Compound & Symmetry & Case & experimental value & Method & Remark & Result \\
\hline
CrMn2Ga & Fm-3m & -1.2% biaxial strain in the (001) plane & - & PET-OMat-S (machine-learned potential) & - & V/N 11.8 Å³/atom \\
Ga₄SSeTe₄ & P1, #1 & - & - & PBEsol & - & calculated bandgap energy 1.03 eV \\
BaO₃Se & P2₁/m, #11 & - & - & PBEsol & - & K_0 50 GPa \\
Mg₂NaP₂Rb & P4mm, #99 & on the lattice of KNaMg2P2 & - & HSE06 & - & calculated bandgap energy 2.18 eV \\
CuNiTe & F4̄3m, #216 & - & - & TM & - & V/N 15.9 Å³/atom \\
AsMgTl & P4/nmm, #129 & on the lattice of MgTlSb & - & PBEsol & - & calculated minimum direct band gap 0.477 eV \\
brookite O₂Ti & Pbca, #61 & +1.6% uniaxial strain along [001] & unstrained O2Ti (brookite, Pbca): band gap 3.3 eV (approximate value) & M05-2X & - & calculated minimum direct band gap 7.367 eV \\
As₂CaSrZn & Cmc2₁, #36 & +0.8% biaxial strain in the (100) plane & - & PET-OMAD-S (machine-learned potential) & without LO-TO splitting & top zone-centre optical mode 252 cm-1 \\
B₂HfZr₂ & C2/m, #12 & - & - & PBEsol & doubtful: it relaxed to a cell whose proportions differ from the given one's by over 8% & V/N 16.4 Å³/atom \\
Al₃Cu₂ & P3̄m1, #164 & +2% uniaxial strain along [11-20] & - & EAM (force field) & - & energy relative to the unstrained structure 4.767 meV atom⁻¹; uniaxial stress (tension positive) 5.700 GPa \\
L10 AlTi & - & +1.2% shear strain between [001] and [110] & - & LDA & - & lowest zone-center optical phonon frequency (negative if imaginary) 271.3 cm-1 \\
Al₆O₁₂W & R3̄, #148 & - & - & MS1 & - & calculated bandgap energy 3.35 eV \\
Ag₃BrSe₃Te & R3m, #160 & - & - & SCAN & - & m_h* (harmonic average over directions) 0.859 m0 \\
BaCdO2 & P3121 & - & - & r²SCAN & without LO-TO splitting & top zone-centre optical mode 551 cm-1 \\
Cd₂Se₃TeZn₂ & R3m, #160 & - & - & PBEsol & - & V/N 26.6 Å³/atom \\
Mg₂STe₃Zn₂ & Pmm2, #25 & - & - & PBEsol+D3(BJ) & - & formation energy per atom -0.58 eV atom⁻¹ \\
Cd₅S₄Se₂Sn & P3̄m1, #164 & - & - & PBEsol & - & K_0 75 GPa \\
Al₂GaN₄Sc & R3m, #160 & +2.25% biaxial strain in the (0001) plane, other dimensions held & - & r²SCAN & - & average nearest-neighbor distance ⟨d_NN⟩ 1.950 Å; minimum distance from Sc to its nearest neighbors 2.052 Å; distance from Sc to its farthest first-shell neighbor 2.144 Å \\
Au₂CsRbSe₄Te₂ & C2, #5 & -0.5% uniaxial strain along [100] & - & SCAN & - & calculated minimum direct band gap 1.490 eV \\
Cd₈S₇Se & P3m1, #156 & - & - & PBEsol & - & lowest zone-center optical phonon frequency (negative if imaginary) 19.33 cm-1; average κ_L at 300 K 6.886 W/(m K); lattice thermal conductivity perpendicular to the c axis at 300 K 7.631 W/(m K); phonon thermal conductivity along the c-axis at 300 K 5.395 W/(m K); average κ_L at 300 K (isotopically pure) 7.134 W/(m K) \\
AgAuInPd & Pmmm, #47 & - & - & rMS-RPBEl & - & formation energy per atom -0.29 eV atom⁻¹ \\
Cu₃Nb₂Ni₃Ru₃Ta & P1̄, #2 & - & - & r²SCAN+rVV10 & - & V/N 13.1 Å³/atom \\
Al₆Cu₂PtRu₃ & I4mm, #107 & - & - & PBEsol & - & density of states N(E) averaged over approximately E_F ± 0.4 eV 0.319 states/eV per atom; highest zone-center phonon frequency of the computed cell 402.0 cm-1 \\
beta-Ga₂O₃ & - & +1.5% biaxial strain in the (010) plane & unstrained Ga2O3 (β, C2/m): band gap 4.8 eV (298 K) & r²SCAN+D3(BJ)-ATM & - & calculated bandgap energy 2.83 eV \\
HfPtSe₆Sn & R3, #146 & -2.4% biaxial strain in the (0001) plane & - & r²SCAN+D3(BJ) & - & lattice strain perpendicular to the (0001) planes 2.255 % \\
Si3C2 & Cm & +1.6% biaxial strain in the (001) plane & - & GFN1-xTB (tight binding) & - & V/N 13.2 Å³/atom \\
Ba₂O₆PbPt₂Sr & Cm, #8 & -0.8% biaxial strain in the (010) plane & - & SevenNet-l3i5 (machine-learned potential) & - & V/N 17.0 Å³/atom \\
Cd₃SSeTe₃Zn₂ & Cm, #8 & - & - & HSE06 & - & average Cd-site bond length (first coordination sphere) 2.950 Å \\
HgMgTe₂ & I4̄2d, #122 & - & - & r²SCAN & doubtful & mean high-frequency relative permittivity 7.673; orientationally averaged refractive index in the long-wavelength limit 2.770 \\
Al₂Cu₄ScZn & P4/mmm, #123 & on the lattice of TiCu4ZnAl2 & - & r²SCAN+SOC & - & calculated bandgap energy 0.00 eV \\
RbS₂Sc & P6₃/mmc, #194 & - & RbS2Sc (R-3m): volume 23.98 Å³/atom (293 K, diffraction) & HSE06 & - & V/N 24.3 Å³/atom \\
IrMoNiW & Fmmm, #69 & - & - & PBEsol & - & K_0 311 GPa \\